Computed values

At the HSE06+D3 level, CdGeS2 (R-3m) shows an energy of formation of -0.43 eV per atom.
Experimentally, CaO (Fm-3m) has a formation enthalpy of -635 kJ/mol (298 K, Kubaschewski thermochemical tables). According to hybrid DFT (HSE06), CaO (P63/mmc) has an energy of formation of -2.96 eV per atom.
According to DFT (r2SCAN), SrNdGaO4 (Cmcm) has an energy of formation of -2.95 eV per atom.
At the DFT (PBEsol) level, Cs2Co2PtTe6 (P21/c) shows an energy of formation of -0.46 eV per atom.
At the DFT (r2SCAN) level, M′-samarium tantalate shows an energy of formation of -3.54 eV per atom.
At the DFT (r2SCAN) level, TiW3 (R-3m) shows an energy of formation of -0.02 eV per atom.
Experiment gives AgO (P21/c) a formation enthalpy of -12 kJ/mol (at 298 K). At the DFT (r2SCAN) level, silver(II) oxide (P2/c) shows an energy of formation of -0.10 eV per atom.
According to DFT (r2SCAN), GaGe2Si4As (R3m) has an energy of formation of -0.08 eV per atom.